DFT results

MACE-MPA-0 (machine-learned potential) gives BaMgS2O8 [P-3m1, #164] a V/N of 15 Å3/atom. SOGGA predicts that Li3Tl [Fm-3m] (at 4.5 GPa) has a V/N of 15 Å3/atom. Experiment gives Li3Tl (Fm-3m) at ambient pressure a volume of 18.55 Å³/atom (diffraction). SCAN+rVV10 gives beta-GaSe [P63/mmc] (started as P63/mmc) a V/N of 25 Å3/atom. In the lab, it shows a volume of 24.24 Å³/atom (diffraction). SevenNet-0 (machine-learned potential) predicts that SrCaI2Br2 [P-1, #2] has a V/N of 37 Å3/atom. PET-MAD-S 1.6 (machine-learned potential) predicts that LaAuCdSb2 [P3m1, #156] has a V/N of 30 Å3/atom. r2SCAN gives HfNH [F-43m, #216] a V/N of 10 Å3/atom. PBEsol predicts that RbAuH2I4 [I222] has a V/N of 33 Å3/atom. r2SCAN predicts that In3GaSb4 [I-42m, #121] has a V/N of 34 Å3/atom. rVV10 gives Hf3Te2 [I4/mmm, #139] (+0.75% equibiaxial strain in (001)) a V/N of 26 Å3/atom. r2SCAN+SOC gives TaCuGeSi [P4/nmm, #129] a V/N of 14 Å3/atom. PBEsol predicts that MnAl [Pm-3m] has a V/N of 12 Å3/atom. HSE06 gives LaPd2Au [P4/mmm, #123] a V/N of 20 Å3/atom. CHGNet 0.3.0 (machine-learned potential) predicts that TiTa2Nb3 [P4/mmm, #123] (+1.5% strain applied along the [110] axis) has a V/N of 18 Å3/atom. SevenNet-0+D3(BJ) (machine-learned potential) predicts that Ga4Se3S [P63mc] (+1.2% biaxial strain in the (0001) plane) has a V/N of 24 Å3/atom. rev-vdW-DF2 predicts that BaAs3 [P21/c, #14] has a V/N of 29 Å3/atom. HSE03 predicts that LaZnPO [R-3m, #166] has a V/N of 19 Å3/atom.